Computed values

IrCoAl2 (P4/mmm), -2% uniaxial strain along [110] by DFT-PBE -> total magnetic moment per atom 0.1 μB per atom
cubic perovskite strontium cobaltite by rSCAN -> total magnetic moment per atom 0.5 μB per atom [experiment: net moment 0.5 μB/atom (on a bulk sample)]
B4 Fe2 Mo1 (Immm), -1.5% strain applied along the [010] axis by DFT-r2SCAN -> total magnetic moment per atom 0.3 μB per atom
Cr1 Fe1 Ga2 (P4/mmm), +2.4% strain applied along the [110] axis by WC -> total magnetic moment per atom 0.0 μB per atom